First-principles data

Ge13Si (space group R3m), -3% biaxial strain in the (10-10) plane
functional: r²SCAN
mean atomic volume: 21.6 Å3/atom

orthorhombic Ni<sub>4</sub>Pt<sub>2</sub>Si<sub>3</sub> (space group Amm2), uniaxial [010] strain of -0.5%
functional: GGA-PBE
a: 3.334 angstrom
b lattice parameter: 11.01 angstrom
cell length c: 6.259 angstrom
ρ: 10.25 g/cm3
mean nearest-neighbor separation: 2.338 angstrom
shortest Pt nearest-neighbour distance: 2.353 angstrom

monoclinic Sr<sub>2</sub>Hf<sub>2</sub>Pb<sub>2</sub>Bi (space group Cc), +3% shear deformation between [001] and [010]
functional: rev-vdW-DF2
density of electronic states g(E) within roughly 0.4 eV on either side of the Fermi level: 0.721 states/eV per atom

tetragonal KMn<sub>4</sub>O<sub>5</sub>F (space group P-4m2)
functional: r²SCAN
maximum local spin moment: 3.980 μ_B

rhombohedral Zn<sub>2</sub>HfGeO<sub>6</sub> (space group R3)
functional: GGA-PBE
mean atomic volume: 10.9 Å3/atom

tetragonal Re<sub>3</sub>Mn<sub>3</sub>In<sub>2</sub>C<sub>2</sub> (space group P4mm)
functional: PET-OMat-S (machine-learned potential)
remark: not the ground state
formation energy: 0.20 eV per atom

rhombohedral ScGaO<sub>3</sub> (space group R32), pressurized to 16 GPa
functional: GGA-PBE
remark: doubtful
hole effective mass (harmonic mean over directions): 2.485 m0

HfFe2 (space group Fd-3m)
functional: GGA-PBEsol
mean atomic volume: 13.5 Å3/atom

BaMn2As2 (space group I4/mmm), +1% biaxial strain in the (001) plane, other dimensions held
functional: LDA
maximum local spin moment: 2.949 μ_B
expt.: unstrained BaMn2As2 (tetragonal ThCr2Si2-type, I4/mmm): ordered moment 3.88 μB (for Mn, 10 K, neutron powder diffraction)

GaAlN2 (space group Pmn21)
functional: PET-OMat-S (machine-learned potential)
mean atomic volume: 11.2 Å3/atom

orthorhombic In<sub>3</sub>Al<sub>2</sub>Sb<sub>5</sub> (space group Imm2)
functional: SevenNet-0 (machine-learned potential)
mean atomic volume: 33.9 Å3/atom

monoclinic ZrHfCN (space group Cm), (010) plane strained biaxially by +1%
functional: r²SCAN
mean atomic volume: 12.5 Å3/atom